Computed values

Y4ZnAl (P4/mmm) / r²SCAN / volume: 27 Å³ per atom
ordered TlAl0.5Ga0.5Se2 (#121) / MACE-MPA-0 (machine-learned potential) / volume: 28 Å³ per atom
Y4ScCu5 (#123) / PET-MAD-S 1.6 (machine-learned potential) / volume: 20 Å³ per atom
Sc3C (#166) / PBEsol / volume: 19 Å³ per atom
Sc3Au4 (I4/mmm) / HSE06 / volume: 19 Å³ per atom
CaYIr2Ga (#44) / PBEsol / volume: 20 Å³ per atom
ordered Ta0.5Nb0.5W (#99) / PET-OMat-S (machine-learned potential) / volume: 17 Å³ per atom
Zr2Si (P-62m) / TM / volume: 20 Å³ per atom [experiment: Zr2Si (I4/mcm): volume 19.29 Å³/atom (diffraction)]
Ti2Cr2C3 (C2/m) / PBEsol / volume: 10 Å³ per atom
Mg6Se2STe3 (#157) / r²SCAN / volume: 29 Å³ per atom
Cs2Rb3CuSb2 (R3m) / optB88-vdW / volume: 40 Å³ per atom
Mg6S5Se (#146) / r²SCAN / volume: 23 Å³ per atom